Calculated properties

| Crystal | Symmetry | Case | Functional | Remark | Computed band-gap energy [eV] | expt. |
|---|---|---|---|---|---|---|
| In3GaSe3S | P3m1 | - | HSE06 | - | 1.23 | - |
| VTaC2 | P-6 | - | WC | - | 0.00 | - |
| Al2AsBi | R3m | - | revPBE+D3(BJ) | - | 0.00 | - |
| alpha-trisilicon tetranitride | - | - | PBE+D3 | - | 4.82 | optical gap = 5.6 eV (powder, diffuse reflectance edge) |
| NaKNiF4 | I4mm | - | HSE03 | doubtful: the step to a band edge, which was taken from another method's bands, may not hold here | 5.15 | - |
| BaGa2ZrO6 | P4/mmm | - | PBE0@PBE | - | 4.14 | - |
| Na4TiP2O9 | Cmme | +6.75% [010]/[100] shear strain | PBEsol | - | 2.94 | - |
| LiTaO3 | R-3c | -2.25% uniaxial strain along [1-100], other dimensions held | PW91 | - | 3.18 | unstrained LiTaO3 (R3c): band gap = 4.53 eV (powder, diffuse reflectance) |
| CuPt-ordered GaAlAs2 | - | - | HSE06 | - | 1.76 | - |
| In2AsP | P-4m2 | (001) plane strained biaxially by -1.2% | GW (G0W0@PBE) | - | 0.62 | - |
| Heusler Ni2MnSn | Fm-3m | - | RPBE | - | 0.00 | - |
| Sn4C3Ge | P63mc | - | LAK | - | 0.00 | - |